Simulation summary

Crystal  Space group  System  Method  V/N [Å³ per atom]  measured
LaLi₂NaP₂  #164  -  PET-OMat-S+D3(BJ) (machine-learned potential)  18  -
Ca₂La₂Rh  #123  -  r2SCAN+rVV10  37  -
Pt3Zn  Fmmm  -  SCAN+rVV10  14  Pt3Zn (Pm-3m): volume = 14.75 Å³/atom (diffraction)
AlB₂N₃  #115  at a pressure of 4.5 GPa  PET-OMat-S (machine-learned potential)  7  -
CuGa₂Mg₆  #189  -  MS-B86bl  19  -
CuTaZn₂  #123  -  r2SCAN-L  14  -
MoPt  #123  -  r2SCAN  15  -
AuInNi  #74  +2% uniaxial strain parallel to [010]  BLYP  21  -
Fe3Si  Fm-3m  -3.6% uniaxial strain along [110]  rMS-RPBEl  11  unstrained Fe3Si (Fm-3m): volume = 11.34 Å³/atom (diffraction)
Mg4STe3  Amm2  -  vdW-DF-C09  31  -
AlCoPtTi  #119  -  r2SCAN-L  14  -
Te  #152  at a pressure of 2 GPa  r2SCAN+D3(BJ)  32  Te (P3121) at ambient pressure: volume = 33.94 Å³/atom (diffraction)